First-principles data

When a neutral F vacancy (site 2 of 2) in NaNiF3 in Cmcm (30-atom cell) is calculated with r²SCAN (remark: not the ground state), the largest shift of a host atom is 0.127 Å.

When La<sub>3</sub>NbBi<sub>5</sub> in P6<sub>3</sub>/mcm, hexagonal is calculated with r²SCAN, the energy of formation is -0.8 eV per atom.

When ordered Hg<sub>0.25</sub>Zn<sub>0.75</sub>S<sub>0.25</sub>Se<sub>0.75</sub> in Cm, monoclinic is calculated with Stillinger-Weber (force field), the shear modulus (Hill average) is 28.00 GPa, the Young's modulus (Hill average) is 74.01 GPa, the Poisson's ratio (Hill average) is 0.322, the longitudinal speed of sound in a polycrystal is 4.238 km/s, the transverse speed of sound in a polycrystal is 2.174 km/s and the elastic Debye temperature is 253.7 K.

When CuPdAu<sub>10</sub> in C2/m, monoclinic is calculated with optB86b-vdW, the density of states within about 0.4 eV of the Fermi level is 0.322 states/eV per atom.

We ran PBEsol on Mn substituting for Nb in NbW3Mo2C3 in P3m1 (1 in 4) and found that its substitution energy is 1.3 eV.

When CeCoGe in P4/nmm, tetragonal is calculated with SevenNet-l3i5 (machine-learned potential), the volume is 19 Å³ per atom. Measurements on it find a volume of 19.90 Å³/atom (diffraction).

When the (1 1 0) HfZr<sub>4</sub>C<sub>4</sub>N surface in I4/mmm, tetragonal (9.3 Å film) is calculated with PBEsol, the work function is 3.6 eV.

When AgAlTe2 in I-42d is calculated with HSE06, the computed widest gap near the Fermi level is 2.088 eV and the computed gap between filled and empty levels is 2.088 eV. Experimentally, it has a band gap of 2.27 eV (chalcopyrite, direct).

When zirconium on the calcium site (Zr<sub>Ca</sub>) in Ca<sub>2</sub>PdCuP<sub>2</sub> in P-6m2, hexagonal (1 in 18) is calculated with mBEEF (remark: doubtful: it includes the strain energy of another functional's geometry), the substitution energy is 0.3 eV.

We ran HSE06 on the (11-20) ordered AlP<sub>0.75</sub>As<sub>0.25</sub> surface in P3m1, trigonal (9.7 Å film) and found that its computed band gap is 2.5 eV.

We ran PBEsol on lanthanum on the cadmium site (La<sub>Cd</sub>) in ordered Cd<sub>0.4</sub>Zn<sub>0.6</sub>O in Imm2, orthorhombic (1 in 6) and found that its substitution energy is -4.6 eV.

When Hf<sub>3</sub>SnSSe<sub>7</sub> in P3m1, trigonal is calculated with DSH, the computed widest gap near the Fermi level is 1.361 eV and the computed gap between filled and empty levels is 1.361 eV.

When a neutral iridium antisite on the molybdenum site (Ir<sub>Mo</sub>) (next to 3 Ir, 10 Mo and 1 Pt) in Mo<sub>12</sub>Ir<sub>2</sub>PtAl in Pmm2, orthorhombic (32-atom cell) is calculated with r²SCAN+D3(BJ)-ATM+SOC, the density of states within about 0.4 eV of the Fermi level is 0.796 states/eV per atom.

We ran r²SCAN on the (1 0 0) K<sub>2</sub>PtSb<sub>2</sub> surface in Cmcm, orthorhombic (6.9 Å film) and found that its electron affinity is 1.6 eV.

When the (100) surface of YTi2Ir2 in I4/mmm (8.4 Å film) is calculated with SevenNet-l3i5 (machine-learned potential), the surface energy is 1.3 J/m².

When Mn<sub>4</sub>Co<sub>3</sub>Ni in I4/mmm, tetragonal is calculated with PBEsol, the transverse speed of sound in a polycrystal is 3.567 km/s and the elastic Debye temperature is 526.9 K.

We ran rev-vdW-DF2 on Hf<sub>2</sub>TiSnTe<sub>8</sub> in P2/m, monoclinic and found that its volume is 30 Å³ per atom.

We ran HISS on the (10-11) surface of PtAg2 in P-3m1 (4.6 Å film) and found that its density of states within about 0.2 eV of the Fermi level is 0.337 states/eV per atom.

We ran mBEEF on the (1 1 0) Ti<sub>4</sub>RuAg surface in P4/mmm, tetragonal (4.2 Å film) and found that its density of states within about 0.2 eV of the Fermi level is 1.367 states/eV per atom.

When Cu substituting for Ge in ZrGeO4 in I41/a (1 in 4) is calculated with r²SCAN, the lattice constant a is 4.894 Å, the lattice constant c is 10.52 Å, the mean distance from the doped site to its 4 nearest neighbours is 1.863 Å and the change in volume per atom is 0.098 %.

We ran LDA on a neutral Se vacancy (site 2 of 4) in NbW2ReSe8 in Imm2 (24-atom cell, from the pure elements) (remark: doubtful: it includes the strain energy of another functional's geometry) and found that its defect formation energy is 3.0 eV.

We ran r²SCAN on a neutral zinc antisite on the aluminum site (Zn<sub>Al</sub>) in Zn<sub>3</sub>Al in P4/mmm, tetragonal (32-atom cell) and found that its density of states within about 0.4 eV of the Fermi level is 0.279 states/eV per atom.

We ran LDA on a neutral missing silicon atom (v<sub>Si</sub>) (site 8 of 8) in GeSi<sub>11</sub> in Fmm2, orthorhombic (36-atom cell, Ge-rich) (remark: doubtful: it includes the strain energy of another functional's geometry) and found that its defect formation energy is 3.6 eV.

We ran r²SCAN on zirconium on the tungsten site (Zr<sub>W</sub>) (next to 9 Al and 3 Cu) in W<sub>2</sub>AgCuAl<sub>8</sub> in P312, trigonal (1 in 6) and found that its lattice constant a is 4.956 Å, its lattice constant c is 8.712 Å, its mean distance from the doped site to its 12 nearest neighbours is 2.870 Å and its change in volume per atom is 1.788 %.